First-principles data

Q: What does PBE+D3(BJ) give for monoclinic NbMoS4 in Cm (remark: doubtful)?
A: The electronic DOS in a window of about ±0.4 eV centered on the Fermi energy is 0.438 states/eV per atom.

Q: What does PBEsol give for aluminium nitride?
A: The mean atomic volume is 10.5 Å³/atom.
When it is measured, the volume is 10.43 Å³/atom (diffraction).

Q: What does LDA give for I incorporated on the S sublattice (I_S) (site 1 of 4) in monoclinic HgMg4ZnS4Se2 in Cm (1 in every 8 substituted) (remark: doubtful: it includes the strain energy of another functional's geometry)?
A: The substitution energy is 1.92 eV.

Q: What does PBE+D3(BJ) give for monoclinic ScInNb2S4Se4 in Cm?
A: The calculated energy gap is 0.00 eV.